Calculations on Bi5Cu4S10 (bismuth copper sulfide) in C2/m, monoclinic with r2SCAN yield a crystallographic density Dx of 6.43 g/cm^3, an E_compound − E_competing phases of 7 meV atom⁻¹, an atomization energy per atom of 3.34 eV per atom and a Fermi-level density of states of 0.38 per eV per atom. Experiment gives it a density of 6.39 g/cm³ (single crystal, X-ray density, X-ray diffraction).

With r2SCAN+rVV10, we obtain for CsHg2Br5 (cesium mercury bromide) in P21/m, monoclinic an atomic volume of 33.7 Å³ per atom. In experiments on it, the volume is 35.19 Å³/atom (diffraction).